DFT results

With PET-OMat-S (machine-learned potential), we obtain for Ag₂HgSnSTe₃ (space group Cm) (pressurized to 2 GPa) (remark: without LO-TO splitting) a highest zone-center phonon frequency of 296 cm⁻¹.
With r²SCAN, we obtain for L12 CrPt₃ (space group Pm-3m) (remark: without LO-TO splitting) a highest zone-center phonon frequency of 210 cm⁻¹.
With r²SCAN, we obtain for CdGa₄P₄Se (space group R3m) (uniaxial [0001] strain of +0.5%) (remark: without LO-TO splitting) a highest zone-center phonon frequency of 373 cm⁻¹.
Calculations on Cu2HgSiSSe3 (space group Cm) with WC (remark: without LO-TO splitting) yield a highest zone-center phonon frequency of 465 cm⁻¹.
Calculations on Mg2Y6Ga3Si (space group I4mm) (-0.8% biaxial strain in the (001) plane) with GGA-PBEsol (remark: without LO-TO splitting) yield a highest zone-center phonon frequency of 238 cm⁻¹.
Experimentally, ZrO2 (monoclinic, P21/c) at ambient pressure has a highest zone-centre phonon of 753 cm⁻¹ (powder, Raman spectroscopy). Calculations on rutile-type zirconium oxide (pressurized to 4 GPa) with rigid-ion Morse (force field) (remark: without LO-TO splitting) yield a highest zone-center phonon frequency of 955 cm⁻¹.
With r²SCAN, we obtain for Ag3PO4 (space group I-42m) (remark: without LO-TO splitting) a highest zone-center phonon frequency of 973 cm⁻¹.
With GGA-PBEsol, we obtain for Fe5Ni (space group P4/mmm) (-3% uniaxial strain along [001]) (remark: not the ground state; without LO-TO splitting) a highest zone-center phonon frequency of 355 cm⁻¹.